First-principles data

According to DFT (LDA), a two-dimensional structure of trigonal CuAs2Se in P3m1 (N = 2 layers) has a density of states within about 0.2 eV of the Fermi level of 0.453 states/eV per atom.
At the DFT-PBEsol level, monoclinic Au3Cu12Zn10Ag2 intermetallic in C2 (two widely spaced dopants) (remark: doubtful) shows a density of states within about 0.4 eV of the Fermi level of 0.309 states/eV per atom and an interaction energy of the pair (negative for attraction) of -0.054 eV.
According to DFT (LDA), trigonal ordered Hf0.5Ti0.5S1.25Se0.75 in P3m1 has a calculated gap between filled and empty levels of 0.000 eV.
According to DFT (LDA), a (110) film of LaIn (about 14 Å thick) has a density of states within about 0.2 eV of the Fermi level of 0.885 states/eV per atom.
At the r²SCAN+SOC level, a two-dimensional structure of monoclinic ordered WSe0.5Te1.5 in Cm (N = 3 layers) shows a calculated band gap of 0.44 eV.
In the lab, undoped Ba3Y4O9 (R3) shows a band gap of 5.59 eV (powder, diffuse reflectance). According to DD-r²SCANH, a substitutional Au impurity at the Y site (site 2 of 4) in rhombohedral barium yttrium oxide Ba3Y4O9 in R3 (substituted fraction x = 1/8) (remark: doubtful: the cell's symmetry or starting geometry may have kept it from a lower structure) has a calculated widest gap near the Fermi level of 2.895 eV, a calculated gap between filled and empty levels of 2.895 eV, a net spin moment of the cell of 2 μB and a largest spin moment on one atom of 0.745 μB.
According to DFT-HSE06, a substitutional Mn impurity at the Fe site in monoclinic FeSO4F in C2/c (substituted fraction x = 1/4) (remark: not the ground state; doubtful: it includes the strain energy of another functional's geometry) has a substitution energy of -0.12 eV.
According to DFT-PBEsol, a substitutional Mo impurity at the Ir site in CsCl-type IrAl (12.5% Mo doping) has a density of states within about 0.4 eV of the Fermi level of 0.370 states/eV per atom.
At the r²SCAN+rVV10 level, Se substituting for F (site 3 of 3) in K3Ni2F7 in I4/mmm (1 in 14) (remark: not the ground state) shows a substitution energy of 6.31 eV.
At the vdW-DF level, a monoclinic tungsten phosphide W2P3(001) slab in C2/m (7.6 Å thick) (remark: doubtful: it includes the strain energy of another functional's geometry) shows a surface energy of 1.63 J/m2.
At the DFT-PBEsol level, a neutral Ga interstitial in Ga3AlNP3 in P3m1 (32-atom cell, from the pure elements) shows a formation energy of 1.70 eV.
At the MS-PBEl level, a substitutional Rh impurity at the Mo site in D019 MoIr3 (substituted fraction x = 1/6) shows a substitution energy of 1.83 eV.
According to DFT-HSE06, a tetragonal sodium gold carbide NaAuC2(110) slab in P4/mmm (5.3 Å thick) has a calculated band gap of 3.08 eV.
At the GAM level, a (10-10) slab of hexagonal AmCl3 (americium(III) chloride) in P63/m (12.7 Å thick) shows a largest spin moment on one atom of 6.192 μB.
At the DFT-r2SCAN level, orthorhombic Ti5WGe2Si2 in Cmmm shows a formation energy of -0.38 eV/atom.
According to DFT-r2SCAN, a (010) slab of orthorhombic Hf2NbAl intermetallic in Cmcm (14.8 Å thick) has a density of states within about 0.2 eV of the Fermi level of 1.037 states/eV per atom.
According to DFT-HSE06, a neutral As vacancy (4-fold site) in monoclinic yttrium palladium arsenide YPdAs2 in C2/m (32-atom host supercell) (remark: doubtful: the cells may differ in a second way, such as a distortion that only some of them made, so their differences needn't come from the stated change) has a density of states within about 0.4 eV of the Fermi level of 0.469 states/eV per atom.
According to DFT-r2SCAN, a (10-10) film of RhPdAs (about 11 Å thick (on the ordered crystal's own axes), with Ni for the outermost Pd) has a work function of 4.74 eV.
At the DFT-r2SCAN level, a substitutional Se impurity at the P site (site 4 of 5) in triclinic In4Al2P5Sb in P1 (substituted fraction x = 1/10) shows a lattice constant a of 4.184 Å, a lattice constant b of 7.239 Å, a lattice constant c of 10.99 Å, a mean distance from the doped site to its 4 nearest neighbours of 2.684 Å and a change in volume per atom of 2.003 %.
At the PET-MAD-S 1.6 (machine-learned potential) level, monoclinic rhenium molybdenum tungsten boride ReMo2WB8 in Pm shows a transverse speed of sound in a polycrystal of 4.386 km/s and an elastic Debye temperature of 692.7 K.
At the DFT-r2SCAN level, monoclinic ordered Hf1.5Zr0.5TiN2 in Cm shows a density of 9.868 g/cm³, a mean distance to the nearest neighbour of 2.111 Å, a lattice constant a of 10.07 Å, a lattice constant b of 4.621 Å, a lattice constant c of 6.165 Å and a β of the conventional cell of 114.1 °.
In experiments on undoped Gd2Sn2O7 (Fd-3m), the band gap is 4.9 eV (experimental value quoted from Pei et al.). At the DD-RSH-CAM level, a substitutional vanadium impurity at the Sn site in pyrochlore gadolinium stannate (substituted fraction x = 1/8) (remark: doubtful) shows a calculated widest gap near the Fermi level of 5.492 eV.
According to DFT-HSE06, tetragonal hafnium tantalum niobium carbide HfTaNbC3 in P4mm has a density of states within about 0.4 eV of the Fermi level of 0.247 states/eV per atom.
Measurements on undoped FeSi2 (Cmce) find a band gap of 0.88 eV (thermal gap, extrapolated to 0 K, intrinsic resistivity). At the DFT-PBEsol level, a substitutional Ru impurity at the Fe site (site 1 of 2) in β-iron disilicide (substituted fraction x = 1/8) shows a calculated widest gap near the Fermi level of 0.751 eV and a calculated gap between filled and empty levels of 0.751 eV.